Simulation summary

Ga₄SiC₄ (P6₃mc), under biaxial strain of +1.5% in the (0001) plane; r2SCAN; hole eff. mass (directional harmonic avg.) 0.466 mₑ; half-trace of the in-plane stress tensor (compression negative) 6.433 GPa
zinc-blende manganese(II) telluride, under biaxial strain of +1.5% in the (111) plane; PBEsol; volume per atom 30.9 Å³/atom; vs expt.: unstrained MnTe (P63/mmc): volume = 26.62 Å³/atom (diffraction)
PNi₂GaO₆ (R3); PBEsol; net magnetic moment μ 0.00 μB/atom
WCo₃Si₅ (I-4m2), under biaxial strain of +0.8% in the (001) plane; PET-MAD-S 1.6 (machine-learned potential); elastic strain energy 1.439 meV atom⁻¹; half-trace of the in-plane stress tensor (compression negative) 2.178 GPa
C2BrNO (P-1), on the lattice of C2ClNO; MGGAC (remark: doubtful); hole eff. mass (directional harmonic avg.) 3.172 mₑ
ScPt₂Hg (P4/mmm); WC; electronic density of states near the Fermi level (within about 0.2 eV) 0.497 states/eV per atom; avg. Fermi velocity vF 4.944 10⁵ m/s
CsNa₂Bi (Fm-3m), constrained to the CsNa₂Sb lattice; PBEsol+D3; hole eff. mass (directional harmonic avg.) 0.108 mₑ; G_VRH 13.36 GPa; polycrystalline Young's modulus (Hill) 33.22 GPa; elastic modulus C11 44.05 GPa; elastic modulus C12 10.32 GPa
Fe₆ZrGe₄ (R-3m), parallel magnetic moments; PBEsol+SOC; electronic density of states near the Fermi level (within about 0.4 eV) 1.073 states/eV per atom; largest local magnetic moment (spin contribution) 1.744 Bohr magnetons; maximum absolute local orbital moment 0.052 Bohr magnetons
RbZn₂Br₅ (C2); WC; formation enthalpy -1.30 eV per atom
C₁₀H₁₄O₄Pt (P-1); r²SCAN+D3(BJ) (remark: doubtful); hole eff. mass (directional harmonic avg.) 2.341 mₑ
BiSb2Te4 (R-3m); BEEF-vdW (remark: doubtful); electronic density of states near the Fermi level (within about 0.2 eV) 0.562 states/eV per atom
PbCd2HgSe4 (Ama2); HSE06; volume per atom 31.7 Å³/atom